Calculated properties

| Compound | Symmetry | System | Functional | Result | measured |
|---|---|---|---|---|---|
| CoAl6Ge2 | P-6 | - | DFT (r2SCAN) | unit cell dimension a 6.689 angstrom; unit cell dimension c 3.783 angstrom; mass density 4.147 g cm⁻³; average nearest-neighbor distance ⟨d$_{NN}$⟩ 2.446 angstrom; shortest Co nearest-neighbour distance 2.346 angstrom; first-shell Co bond distance (max.) 2.491 angstrom | - |
| Hf3S5Te | P3m1 | - | r2SCAN+rVV10 | unit cell dimension a 3.672 angstrom; unit cell dimension c 18.17 angstrom; mass density 6.444 g cm⁻³; average nearest-neighbor distance ⟨d$_{NN}$⟩ 2.575 angstrom | - |
| Mn$_{4}$CoAl$_{5}$ | P4/mmm | +1% (001) biaxial strain | DFT (r2SCAN) | unit cell dimension a 2.780 angstrom; unit cell dimension c 16.93 angstrom; mass density 5.249 g cm⁻³; average nearest-neighbor distance ⟨d$_{NN}$⟩ 2.574 angstrom; shortest Mn nearest-neighbour distance 2.621 angstrom; first-shell Mn bond distance (max.) 2.780 angstrom | - |
| SeO3 | P-421c | at 4 GPa | r2SCAN+D3(BJ) | unit cell dimension a 9.291 angstrom; unit cell dimension c 4.702 angstrom; mass density 4.156 g cm⁻³; average nearest-neighbor distance ⟨d$_{NN}$⟩ 1.637 angstrom; shortest Se nearest-neighbour distance 1.586 angstrom; first-shell Se bond distance (max.) 1.592 angstrom | SeO3 (P-421c) at ambient pressure: a = 9.636, c = 5.28 Å (diffraction), density 3.44 g/cm³ |